Simulation summary

Rb2HgS2 (No. 72) by HSE06 → calculated minimum direct band gap 2.51 eV
La4N2Se3 (No. 15) by GGA-PBE → calculated minimum direct band gap 1.68 eV
RbCuZrS3 (No. 63) by HSE06 → calculated minimum direct band gap 1.48 eV [observed: band gap = 1.44 eV (diffuse reflectance)]
CuScS2 (No. 156) by HSE06 → calculated minimum direct band gap 2.68 eV [observed: smallest direct gap = 2.3 eV (optical absorption)]
Na3LaBi2 (No. 164) by HSE06 → calculated minimum direct band gap 1.05 eV
Pb3Zn3WO6(PO4)2 (No. 150) by HSE06 → calculated minimum direct band gap 4.62 eV, calculated band gap including spin-orbit coupling 4.42 eV, density 6.66 g/cm³, energy relative to competing phases -1 meV/atom
CoTeI (P3m1) by HSE06 → calculated minimum direct band gap 1.76 eV
CsBaTa2S6 (Cm) by HSE06 → calculated minimum direct band gap 0.99 eV